Simulation summary

Q: What does DFT (PBEsol) give for tetragonal MgZr$_{2}$Rh$_{3}$ in P4/mmm (cell parameters taken from MgTi$_{2}$Rh$_{3}$)?
A: The electrical resistivity at 300 K is 34 μΩ cm.

Q: What does r2SCAN meta-GGA give for trigonal BaPb$_{2}$Te$_{3}$ in P$\bar{3}$m1?
A: The orientationally averaged effective hole mass (harmonic average) is 0.324 m_0.

Q: What does DFT (PBEsol) give for hexagonal YMnPb in P6$_{3}$/mmc (cell parameters taken from ScMnPb) (remark: without LO-TO splitting)?
A: The ω$_{max}$(Γ) is 218 1/cm.

Task: estimate the vdW-DF3-opt2 result for Pt6InGe in I-42m.
Answer: computed E$_{gap}$ 0.0 eV

Task: estimate the revTPSS result for trigonal AlB$_{3}$P$_{2}$As$_{2}$ in P3m1 (-2% equibiaxial strain in (0001)).
Answer: DOS near E$_{F}$ (about ±0.2 eV) 0.222 states/eV per atom

Task: estimate the r²SCAN+D3(BJ) result for orthorhombic Sr$_{2}$CdS$_{3}$ in Immm.
Answer: lowest zone-center optical phonon frequency (negative if imaginary) -53.19 1/cm, average ε$_{∞}$ 5.250 and n$_{avg}$ (long-wavelength limit, mean over directions) 2.291

Task: estimate the r²SCAN+rVV10 result for rhombohedral BaPd$_{2}$Ge in R$\bar{3}$m.
Answer: DOS near E$_{F}$ (about ±0.2 eV) 0.572 states/eV per atom

Task: estimate the r2SCAN meta-GGA result for YTiB4 in Pmmm.
Answer: bulk modulus B 198 GPa

Task: estimate the r2SCAN meta-GGA result for rhombohedral In$_{4}$Ga$_{3}$P$_{3}$As$_{4}$ in R3m (uniaxial strain ∥ [0001]: +3%).
Answer: atomic volume 25 Å3/atom

Q: What does PET-OMat-S (machine-learned potential) give for trigonal LiScTe$_{2}$ in P3m1?
A: The elastic stiffness constant C$_{44}$ is 1.70 GPa and the Hill-averaged Poisson ratio is 0.379.

Task: estimate the r2SCAN meta-GGA result for HgZnS2 in Cm.
Answer: orientationally averaged effective hole mass (harmonic average) 0.269 m_0

Q: What does r²SCAN+D3(BJ) give for orthorhombic SrZrF$_{6}$ (strontium hexafluorozirconate) in Cmme?
A: The static k value is 10.

Task: estimate the vdW-DF-cx result for GaBNP in P3m1 (at 2 GPa).
Answer: computed E$_{gap}$ 0.5 eV

Task: estimate the DFT (PBEsol) result for rhombohedral YAgSeTe in R$\bar{3}$m.
Answer: computed E$_{gap}$ 1.5 eV

Q: What does r²SCAN+SOC give for FePt2Ni in P4/mmm (+1% biaxial strain in the (001) plane)?
A: The net magnetization is 1.3 μ_B/atom.

Q: What does PET-OMAD-S (machine-learned potential) give for tetragonal Ta$_{8}$Al in I4/mmm (+1% equibiaxial strain in (001), other strain components zero) (remark: without LO-TO splitting)?
A: The ω$_{max}$(Γ) is 299 1/cm.

Task: estimate the DFT (PBEsol) result for tetragonal MgSiN$_{2}$ (magnesium silicon nitride) in I$\bar{4}$2d (P = 15 GPa) (remark: without LO-TO splitting).
Answer: ω$_{max}$(Γ) 938 1/cm
As measured, MgSiN2 (wurtzite-derived orthorhombic, Pna21) at ambient pressure has a highest zone-centre phonon of 1026 cm⁻¹ (powder, Raman).

Task: estimate the DFT (PBEsol) result for Na2BaSnBr6 in R3.
Answer: static k value 10

Task: estimate the r2SCAN meta-GGA result for fergusonite yttrium niobate.
Answer: avg. NN distance at the Y site (8 neighbors) 2.359 Å

Q: What does WC give for Cu2Ge in Fm-3m?
A: The formation energy is 0.2 eV/atom.

Q: What does DFT-LDA give for tetragonal CrFe$_{5}$Ir$_{2}$N$_{2}$ in I4/mmm (remark: doubtful: it includes the strain energy of another functional's geometry)?
A: The mixing energy relative to Cr$_{3}$IrN and Fe$_{3}$IrN in the Pm$\bar{3}$m structure is 0.731 meV per atom.

Q: What does r2SCAN meta-GGA give for monoclinic Na$_{6}$AsPS$_{8}$ in Pm?
A: The atomic volume is 26 Å3/atom.

Q: What does r2SCAN meta-GGA give for Zr2AgCu in P4/mmm?
A: The lowest zone-center optical phonon frequency (negative if imaginary) is 98.78 1/cm.

Q: What does r²SCAN+D3(BJ)+SOC give for monoclinic In$_{2}$Al$_{2}$NAs$_{3}$ in Cm?
A: The atomic volume is 21 Å3/atom.

Task: estimate the optPBE-vdW result for rhombohedral CSbO$_{3}$ in R$\bar{3}$m.
Answer: atomic volume 13 Å3/atom

Q: What does r2SCAN meta-GGA give for cubic perovskite BaFeO$_{3}$ (remark: without LO-TO splitting)?
A: The ω$_{max}$(Γ) is 448 1/cm.

Q: What does HSE06 hybrid DFT give for monoclinic Ru$_{5}$Ge in P2/m?
A: The DOS near E$_{F}$ (about ±0.2 eV) is 0.725 states/eV per atom.

Q: What does r2SCAN meta-GGA give for CsI in Fm-3m (remark: without LO-TO splitting)?
A: The ω$_{max}$(Γ) is 62 1/cm.
Experiment gives CsI (Pm-3m) a highest zone-centre phonon of 63.7 cm⁻¹ (give or take 1.7).

Q: What does optB88-vdW give for orthorhombic La$_{3}$YAs$_{4}$ in Cmmm (cell parameters taken from La$_{3}$YSb$_{4}$) (remark: doubtful: the gap is so narrow that the bands may be crossed or inverted)?
A: The computed E$_{gap}$ is 0.1 eV.

Task: estimate the HSE06 hybrid DFT result for SnPbSi4C2Ge4 in Cm (remark: doubtful: it includes the strain energy of another functional's geometry).
Answer: mixing energy relative to SnSi$_{2}$CGe$_{2}$ and PbSi$_{2}$CGe$_{2}$ in the P3m1 structure -1.402 meV per atom

Q: What does r²SCAN+SOC give for Heusler TiCo$_{2}$Ge (-1% equibiaxial strain in (110))?
A: The net magnetization is 0.5 μ_B/atom.
As measured, unstrained TiCo2Ge (L2_1 Heusler, Fm-3m) has a saturation moment per atom of 0.485 μB (5 K, SQUID magnetometry).

Q: What does LDA+U give for tetragonal YCuOTe in P4/nmm?
A: The atomic volume is 18 Å3/atom.